DFT results

| Crystal | Symmetry | System | Theory | Remark | Result | experiment |
|---|---|---|---|---|---|---|
| tetragonal SrIn2S4 | I422 | - | MVS | - | hole mass (harmonic mean over directions) 0.932 m_e | - |
| monoclinic Rh2NiCu5 | C2/m | - | DFT-PBEsol | - | volume 12.0 Å³/atom | - |
| tetragonal VNbMoRu3 | P4mm | - | MN15-L | - | density of states within about 0.2 eV of the Fermi level 0.911 states/eV per atom | - |
| tetragonal CaScAl6 | P4/mmm | -1.5% biaxial strain in the (001) plane | DFT-r2SCAN | - | strain normal to the (001) plane 0.589 % | - |
| tetragonal VNO5 | P4/nmm | - | SevenNet-0+D3(BJ) (machine-learned potential) | - | lowest optical phonon at the zone centre (negative if imaginary) -46.11 cm⁻¹ | - |
| monoclinic C6H10F6N2Si | P2/c | at 2 GPa | PET-MAD-S 1.6+D3(BJ) (machine-learned potential) | - | volume 8.4 Å³/atom | C6H10F6N2Si (P2/c) at ambient pressure: volume = 9.40 Å³/atom (100 K, diffraction) |
| monoclinic ordered Rb0.5K0.5Cu2Cl2I | Pm | - | optB88-vdW | - | computed band gap 2.25 eV | - |
| rhombohedral TiSn2Te6 | R-3 | R-3 order with 33% unlike pairs | DFT (LDA) | - | density of states within about 0.4 eV of the Fermi level 0.568 states/eV per atom | - |
| Ag2HfSe3 | C2/m | - | PET-OMat-S (machine-learned potential) | - | lowest optical phonon at the zone centre (negative if imaginary) 10.58 cm⁻¹ | - |
| orthorhombic YAl2N3 | Amm2 | - | DFT-r2SCAN | - | computed smallest direct gap 1.655 eV | - |
| tetragonal SrTiNiAs2 | I-4m2 | on the lattice of SrVNiAs2 | DFT-HSE06 | doubtful | computed band gap 0.37 eV | - |
| orthorhombic RuSi3O8 | Immm | - | MS2 | doubtful: it includes the strain energy of another functional's geometry | formation energy -2.34 eV/atom | - |